DFT results

intermetallic Ti3Nb2Al11 [P4mm]
functional: DFT (PBEsol)
DOS near EF (about ±0.4 eV): 0.403 states/eV per atom

Pt2Ni2SiGe3 [Pm], +1% uniaxial strain along [001]
functional: DFT (PBEsol)
volume per atom: 14 Å3/atom

indium gallium aluminum nitride InGaAl2N4 [P3m1]
functional: PET-MAD-S 1.6 (machine-learned potential)
remark: without LO-TO splitting
maximum zone-center phonon frequency (no LO-TO splitting): 791 cm⁻¹

TaTiGeSi3 [C2]
functional: r2SCAN meta-GGA
remark: doubtful: it includes the strain energy of another functional's geometry
ΔEf: -0.4 eV/atom

tetragonal Ru2Si3 [P-4c2], uniaxial strain ∥ [001]: -4.5%
functional: DFT (PBEsol)
volume per atom: 13 Å3/atom
experimental value: unstrained Ru2Si3 (P-4c2): volume 13.47 Å³/atom (diffraction)

Hf2Nb3SiCN3 [Imm2]
functional: DFT (PBEsol)
volume per atom: 12 Å3/atom

TiTaRu2 [P4/mmm], +1% uniaxial strain along [001], other dimensions held
functional: DFT (PBE)
DOS near EF (about ±0.2 eV): 0.848 states/eV per atom
average electron speed at the Fermi level: 2.992 10⁵ m/s
elastic strain energy: 1.428 meV atom⁻¹
uniaxial normal stress (compression negative): 2.722 GPa

ScInAlN3 [P3m1], P3m1 order with 17% unlike pairs
functional: DFT (PBEsol)
ΔE relative to the P-3m1 ordered structure (33% unlike pairs): -9.787 meV atom⁻¹

RuTa3O8 [Cmmm]
functional: PET-OMat-S (machine-learned potential)
GH: 91.62 GPa
Young's modulus (Voigt–Reuss–Hill average): 242.5 GPa
νH: 0.324
polycrystalline longitudinal elastic wave velocity vl: 6.227 km/s
shear sound speed (polycrystalline): 3.179 km/s
Debye temperature ΘD from the average sound velocity: 466.0 K

BeCdSeTe [R3m]
functional: r2SCAN meta-GGA
DOS near EF (about ±0.2 eV): 0.228 states/eV per atom
average electron speed at the Fermi level: 5.414 10⁵ m/s

magnesium manganese vanadium oxide Mg3MnV8O16 [Cm]
functional: r2SCAN meta-GGA
highest spin magnetic moment among all atomic sites: 4.430 Bohr magnetons

Mg2SnGeO6 [R3]
functional: revPBE+D3
harmonic mean of the directional hole effective masses: 1.998 m₀

MoNiSi [F-43m], on the lattice of MoIrSi
functional: DFT (PBEsol)
calculated E_gap: 0.0 eV

ordered GaP0.5As0.5 [P3m1], biaxially strained by -3% in the (0001) plane
functional: DFT-LDA
elastic strain energy: 24.15 meV atom⁻¹
average in-plane normal stress (+ tensile, − compressive): -6.477 GPa

B2 PdMn [Pm-3m], +1.5% biaxial strain in the (110) plane
functional: DFT (PBE)
DOS near EF (about ±0.4 eV): 0.583 states/eV per atom
highest spin magnetic moment among all atomic sites: 3.824 Bohr magnetons
experimental value: unstrained PdMn (CuAuI type, P4/mmm): ordered moment 4.4 μB (for Mn, 298 K, neutron diffraction)

gallium aluminum oxide GaAlO3 [Pm-3m]
functional: MACE-MPA-0 (machine-learned potential)
ΔEf: -1.8 eV/atom